First-principles data

r²SCAN predicts that geikielite (MgTiO3) [R-3] (-4.5% uniaxial strain along [0001]) has an E_strain of 17.09 meV atom⁻¹ and a tension-positive uniaxial stress of -11.53 GPa.
HSE06 predicts that TiRu6Ge6 [P6/mmm] has a magnetization M of 0.3 μB/atom.
HSE06 predicts that NiGeO3 [R32] (R32 order with 88% unlike pairs) (remark: not the ground state) has a ρ_calc of 6.321 g/cm³, a nearest-neighbor distance averaged over all atoms of 1.916 Å, a length of lattice vector a of 4.964 Å and a length of lattice vector c of 26.49 Å.
r²SCAN gives TaNi6Cd [P4/mmm] a length of lattice vector a of 3.666 Å, a length of lattice vector c of 7.299 Å, a ρ_calc of 10.93 g/cm³, a nearest-neighbor distance averaged over all atoms of 2.552 Å, a minimum first-shell distance around Ni of 2.539 Å and a longest Ni–X distance (X = first-shell neighbor) of 2.635 Å.
r²SCAN predicts that MgHf4TiNi6 [Imm2] (-0.5% biaxial strain in the (001) plane) has an electronic density of states near the Fermi level (within about 0.4 eV) of 0.702 states/eV per atom, an E_strain of 0.539 meV atom⁻¹ and a mean in-plane stress σ∥ (positive = tensile) of -0.988 GPa.
PBEsol+D3(BJ) predicts that CuCd2InS4 [Cm] has a computed band gap Eg of 0.2 eV.
r2SCAN+rVV10 predicts that PbBi2S4 [R-3m] (-1% biaxial strain in the (0001) plane) has an E_strain of 1.666 meV atom⁻¹ and a mean in-plane stress σ∥ (positive = tensile) of -1.000 GPa.
PBEsol predicts that Zr2Ti4GeAs2 [Amm2] (+3% biaxial strain in the (001) plane, other dimensions held) has a computed band gap Eg of 0.0 eV.
r²SCAN gives La2Co2PbGe3Si2 [Ima2] a mean atomic volume of 19 A^3/atom.
r²SCAN predicts that Nb3Ru4In [R-3m] (-0.75% biaxial strain in the (0001) plane) has an out-of-plane strain ε⊥ for the (0001) orientation of 0.739 %.
MACE-MPA-0 (machine-learned potential) predicts that Pd6PbSb [C2/m] (C2/m order) has a shear sound speed (polycrystalline) of 1.846 km s⁻¹ and a Debye temperature from elastic wave velocities of 239.9 K.
LDA gives Ta2Cr2AlC3 [P63/mmc] (+1% biaxial strain in the (0001) plane) a magnetization M of 0.1 μB/atom.
PBEsol predicts that UFe2Ge2 [I4/mmm] (+2% uniaxial strain along [001]) has a degree of spin polarisation around EF of 52.43 % and a tension-positive uniaxial stress of 3.350 GPa.
CAM-B3LYP gives 2H-ScCuO2 (+4.5% shear strain between [11-20] and [1-100]) a computed min. direct gap of 6.988 eV. In experiments on unstrained ScCuO2 (3-layer polytype, R-3m), the optical gap is 3.88 eV (powder, UV-vis absorption spectra).
HSE03 gives IrAg2Cu2Al5 [Cm] an electronic density of states near the Fermi level (within about 0.2 eV) of 0.234 states/eV per atom.
r²SCAN predicts that CaZnPH [P63mc] has an E_f of -0.8 eV atom⁻¹.
r2SCAN+D3(BJ) gives LaClAt2 [R3m] (+3% biaxial strain in the (0001) plane, other dimensions held) a reciprocal of the direction-averaged inverse hole effective mass of 0.584 m_0, an E_strain of 17.10 meV atom⁻¹ and a mean in-plane stress σ∥ (positive = tensile) of 2.232 GPa.
r²SCAN predicts that Mn3Co4Ga [P4/mmm] has an electronic density of states near the Fermi level (within about 0.2 eV) of 0.583 states/eV per atom, a degree of spin polarisation around EF of 86.00 % and a maximum spin magnetic moment on a single atom of 2.983 μ_B.
HSE06 gives Cs3SO4F [I4/mcm] a computed band gap Eg of 6.8 eV.
PBEsol predicts that Sc6Cu2ZnAg3 [I4mm] (remark: without LO-TO splitting) has an ω_max(Γ) of 231 1/cm.
SevenNet-0 (machine-learned potential) predicts that Nb3Ni2AgAl15 [Cm] has an E_f of -0.2 eV atom⁻¹.
r²SCAN predicts that Ag2BiGaSe4 [P-1] (C2/m order) has a length of lattice vector a of 3.958 Å, a b of 6.945 Å, a length of lattice vector c of 6.955 Å, a ρ_calc of 7.474 g/cm³ and a nearest-neighbor distance averaged over all atoms of 2.753 Å.
r²SCAN predicts that Hf2TiSiO8 [P2/m] (remark: doubtful) has an electron band mass of 1.39 m_0.
PBEsol predicts that fergusonite lanthanum orthoniobate (remark: doubtful) has a reciprocal of the direction-averaged inverse hole effective mass of 1.911 m_0.
HSE06 predicts that K2BaPb2Te4 [C2/m] has a computed band gap Eg of 1.2 eV.
MS-PBEl gives L10 PtMn (+2% biaxial strain in the (100) plane) (remark: doubtful: the run may have ended in a false, metastable or unconverged electronic or spin state) an electronic density of states near the Fermi level (within about 0.4 eV) of 0.430 states/eV per atom.
LAK predicts that PtCu2Al3 [P-3m1] has an E_f of -0.5 eV atom⁻¹.
vdW-DF2 gives W2MoO6 [P-31m] (remark: doubtful: the average over energy may be far from the value at the Fermi level itself, and can even change the other way) an electronic density of states near the Fermi level (within about 0.2 eV) of 0.577 states/eV per atom.
r²SCAN gives ZrTa3C2 [C2/m] a computed band gap Eg of 0.0 eV.
PBEsol gives In4AuSb5 [R-3m] (remark: doubtful) an electronic density of states near the Fermi level (within about 0.2 eV) of 0.527 states/eV per atom.
r²SCAN predicts that In7AlSb8 [Pmm2] (-4.5% uniaxial strain along [001]) (remark: doubtful: the cells may differ in a second way, such as a distortion that only some of them made, so their differences needn't come from the stated change) has an electronic density of states near the Fermi level (within about 0.4 eV) of 0.374 states/eV per atom, an E_strain of 7.411 meV atom⁻¹ and a tension-positive uniaxial stress of -3.679 GPa.
N12 predicts that La2GaTe [Cmcm] has an E_f of -1.1 eV atom⁻¹.